{"formula": "Fe3Al2Si3", "sg": "P-1", "xc": "HSE06", "calculated largest energy gap near the Fermi level [eV]": 0.997, "calculated HOMO-LUMO gap [eV]": 0.997, "experiment": "band gap = 0.18 eV (polycrystal, Arrhenius plot of resistivity)"}
{"formula": "Cd5ZnS6", "sg": "P31m, no. 157", "case": "N(S) (site 1 of 3), 1 in 18", "xc": "DD-r2SCANH", "calculated largest energy gap near the Fermi level [eV]": 1.565}